Calculated properties

At the HSE03 level, a (110) slab of As1 Ga1 (10.0 Å thick) shows a CBM depth below vacuum of 4.05 eV. When it is measured, the electron affinity is 4.07 eV (single crystal, (110) face, photoelectric threshold minus gap). At the hybrid DFT (HSE06) level, a (10-10) slab of 4H-Ge (3.5-Å-thick slab passivated with hydrogen) shows a CBM depth below vacuum of 2.84 eV. According to DFT (r2SCAN), a (10-10) slab of Cd5 Mg1 S5 Se1 (No. 157) (6.2 Å thick) has a CBM depth below vacuum of 3.73 eV. According to PW91, the (11-20) surface of CuPt-ordered Ga2PAs (R3m) (3.9 Å film) has a CBM depth below vacuum of 3.55 eV. According to r2SCAN+rVV10, a two-dimensional structure of 3R-MoS₂ (3 layers thick) (remark: doubtful) has a CBM depth below vacuum of 4.44 eV. When MoS2 (P63/mmc) is measured, the electron affinity is 4 eV. At the PBE+D3 level, a (11-20) slab of Cd3 S2 Se2 Zn1 (No. 160) (10.3 Å thick) shows a CBM depth below vacuum of 4.07 eV. At the PBE+D3 level, a (110) slab of In1 Sb1 (9.4 Å thick) shows a CBM depth below vacuum of 3.64 eV. In experiments on it, the electron affinity is 4.59 eV (single crystal, (110) face, photoelectric threshold minus gap). According to DFT (r2SCAN), a (100) slab of Ge1 Li2 Pb1 S4 (No. 121) (13.0 Å thick) has a CBM depth below vacuum of 4.18 eV. According to DFT-PBEsol, a (110) slab of cubic LaH₃ (9.7 Å thick) has a CBM depth below vacuum of 1.76 eV. At the DFT (LDA) level, a two-dimensional structure of Cd1 H2 O2 (No. 164) (2 layers thick) shows a CBM depth below vacuum of 2.38 eV. At the r2SCAN+D3(BJ) level, a two-dimensional structure of β-GaS (2 layers thick) shows a CBM depth below vacuum of 3.81 eV. At the revPBE+D3(BJ) level, the (11-20) surface of Li2SnN2 (P-3m1) (8.1 Å film) shows a CBM depth below vacuum of 3.50 eV. At the WC level, a (001) slab of rocksalt PbTe (No. 225) (16.1 Å thick) shows a CBM depth below vacuum of 3.81 eV. Experimentally, PbTe (Fm-3m) has an electron affinity of 4.6 eV (photoemission). At the optB88-vdW level, a (001) slab of Ge1 O4 Si1 (No. 113) (11.1 Å thick) shows a CBM depth below vacuum of 5.40 eV. At the SCAN level, a (110) slab of alpha-CsCl (No. 221) (14.1 Å thick) shows a CBM depth below vacuum of 0.55 eV. According to HSE06@PBE, a (010) slab of M'-YTaO₄ (11.1 Å thick) has a CBM depth below vacuum of 2.69 eV. According to AM05, a (110) slab of chalcopyrite AgGaSe₂ (8.6 Å thick) has a CBM depth below vacuum of 4.24 eV. At the rVV10 level, the (100) surface of Li2CaSiO4 (I-42m) (12.6 Å film) (remark: doubtful: the cell may not be fully relaxed) shows a CBM depth below vacuum of 3.41 eV. At the PBE+D3(BJ) level, the (010) surface of Al3PAsSb (Imm2) (4.1 Å film) shows a CBM depth below vacuum of 3.75 eV. According to DFT-PBE, a (11-20) slab of LiNbO3-type LiTaO₃ (5.1 Å thick) has a CBM depth below vacuum of 2.36 eV. According to DFT-PBE, a (10-10) slab of C2 Si1 Ti1 (No. 186) (8.4 Å thick) has a CBM depth below vacuum of 4.37 eV. According to HSEsol, a sheet of Bi3SbS2Te4 (remark: doubtful) has a CBM depth below vacuum of 4.38 eV. At the DFT-PBE level, a (11-20) slab of Al1 As3 Ga1 In1 (No. 156) (4.2 Å thick) shows a CBM depth below vacuum of 3.57 eV. At the DFT-PBE level, a (010) slab of As4 Ga3 In1 (No. 8) (10.4 Å thick) shows a CBM depth below vacuum of 4.10 eV.